La2TeBr2 [R-3m] / r2SCAN+rVV10 / calculated density 5.49 g/cm^3 / energy above the convex hull of competing phases 37 meV atom⁻¹ / crystal binding energy relative to isolated atoms 4.73 eV/atom / density of states at the Fermi level 0.45 per eV per atom
tetragonal CoTaO₄ [I4₁md] / r2SCAN+U / calculated density 7.70 g/cm^3
Cs2InSbCl6 [Fm-3m] / rev-vdW-DF2 / magnetic moment 0.00 μ_B/atom
cubic Cd₂Nb₂O₇ [Fd3̄m] / r2SCAN / heat of formation -2.36 eV/atom
orthorhombic BaTiWO₆ [Pmc2₁] / r2SCAN+rVV10 / heat of formation -3.02 eV/atom
Cs4K3GaAs2 [C2/m] / r2SCAN / cell volume per atom 62.3 Å³/atom
monoclinic HgSe [C2/c] / r2SCAN+D4 / cell volume per atom 27.6 Å³/atom [experiment: HgSe (F-43m): volume 27.98 Å³/atom (diffraction)]
TlScSe2 [R-3m] / HSE06 / calculated minimum direct energy gap 1.94 eV